Computed values

Within r2SCAN+rVV10, Tl3GaTh2Te6 (C2/m) is found to have a cell volume per atom of 35.8 Å3/atom.
Within r2SCAN+rVV10, strontium tin nitride (Sr3SnN) (No. 2) is found to have a cell volume per atom of 29.7 Å3/atom.
PuFeGeH2 (No. 63) was studied in r²SCAN, where its cell volume per atom equals 12.1 Å3/atom.
In experiments on C18H14N4O2 (P-1), the volume is 9.62 Å³/atom (293 K, diffraction). C18H14N4O2 (No. 2) was studied in r2SCAN+rVV10, where its cell volume per atom equals 9.1 Å3/atom.
Within r²SCAN, AcO(NO3) (Pmmn) is found to have a cell volume per atom of 14.0 Å3/atom.
Within r²SCAN, Sc4AuZnC2 (P-6m2) is found to have a cell volume per atom of 16.9 Å3/atom.
C9H6BrNO2 (No. 14) was studied in r2SCAN+rVV10, where its cell volume per atom equals 11.1 Å3/atom.
Within r²SCAN, Nb2Rh9Zn intermetallic (No. 123) is found to have a cell volume per atom of 14.2 Å3/atom.
RhGaAl2 intermetallic (No. 63) was studied in r²SCAN, where its cell volume per atom equals 15.1 Å3/atom.
Within r²SCAN, Fe2IrPt8 intermetallic (No. 12) is found to have a cell volume per atom of 14.8 Å3/atom.
Sr2La3CuFe4O15 (R-3m) was studied in r2SCAN+U, where its cell volume per atom equals 11.7 Å3/atom.
Within r²SCAN, ScNb5Ru6 intermetallic (No. 10) is found to have a cell volume per atom of 15.8 Å3/atom.
CsDy(SO4)2 (No. 147) was studied in r²SCAN, where its cell volume per atom equals 17.9 Å3/atom.
Within r²SCAN, Cu4Au4Zn3 intermetallic (No. 71) is found to have a cell volume per atom of 14.3 Å3/atom.
Experiment gives LaNiO3 (R-3c) a volume of 11.25 Å³/atom (diffraction). lanthanum nickel oxide (LaNiO3) (No. 74) was studied in r2SCAN+U, where its cell volume per atom equals 11.4 Å3/atom.
Within r2SCAN+U, MnSb3(PO4)4 (No. 6) is found to have a cell volume per atom of 13.3 Å3/atom.
La3CoSi2 (Pnma) was studied in r²SCAN, where its cell volume per atom equals 25.5 Å3/atom.
Within r2SCAN+rVV10, Tl2Ag2GeTe4 (No. 42) is found to have a cell volume per atom of 29.6 Å3/atom.
NiGeF6 (P-31c) was studied in r2SCAN+U, where its cell volume per atom equals 11.1 Å3/atom.
Within r2SCAN+U, barium tungsten oxide (BaW6O18) (No. 12) is found to have a cell volume per atom of 13.5 Å3/atom.
ZrRh2Ag (P4/mmm) was studied in r²SCAN, where its cell volume per atom equals 16.0 Å3/atom.
nickel germanide (Ni3Ge2) (No. 51) was studied in r²SCAN, where its cell volume per atom equals 12.5 Å3/atom.
Within r²SCAN, CaLaRh2Ga4 intermetallic (No. 38) is found to have a cell volume per atom of 19.6 Å3/atom.
Within r²SCAN, rubidium europium chromium oxide (RbEuCr2O8) (No. 12) is found to have a cell volume per atom of 18.4 Å3/atom.
ordered Cs0.5K0.5I0.5Br0.5 (No. 160) was studied in r2SCAN+rVV10, where its cell volume per atom equals 44.8 Å3/atom.
Mn2Ga intermetallic (No. 62) was studied in r²SCAN, where its cell volume per atom equals 14.4 Å3/atom.
Within r²SCAN, K2BrF8 (No. 12) is found to have a cell volume per atom of 18.0 Å3/atom.
Within r²SCAN, Mg8Pd2Sn3 intermetallic (No. 65) is found to have a cell volume per atom of 22.3 Å3/atom.
strontium lanthanum telluride (Sr4LaTe5) (No. 139) was studied in r2SCAN+rVV10, where its cell volume per atom equals 36.1 Å3/atom.
Within r2SCAN+rVV10, Rb3GdBr2Cl4 (No. 5) is found to have a cell volume per atom of 39.6 Å3/atom.
C12H8CuN2O4 (Cc) was studied in r2SCAN+rVV10, where its cell volume per atom equals 12.1 Å3/atom.
Zr8Pd3Au intermetallic (No. 123) was studied in r²SCAN, where its cell volume per atom equals 20.3 Å3/atom.